First-principles data

SrZnO$_2$ (strontium zinc oxide) (P3$_1$21, No. 152) was studied in DFT (r2SCAN), where its average volume per atom equals 15 A^3/atom. In experiments on SrZnO2 (Pnma), the volume is 13.90 Å³/atom (diffraction). Within hybrid DFT (HSE06), Na2 Se4 Sn1 Zr1 (P2/m, No. 10) is found to have an average volume per atom of 25 A^3/atom. Within WC, Bi2O2Se (I4/mmm) (-1.5% biaxial strain in the (110) plane) is found to have an average volume per atom of 18 A^3/atom. In the lab, unstrained Bi2O2Se (I4/mmm) shows a volume of 18.49 Å³/atom (diffraction). Within PET-OMAD-S (machine-learned potential), Ge1 Mg2 Si1 Sr2 (P4mm, No. 99) (uniaxial strain ∥ [110]: -1.5%) is found to have an average volume per atom of 25 A^3/atom.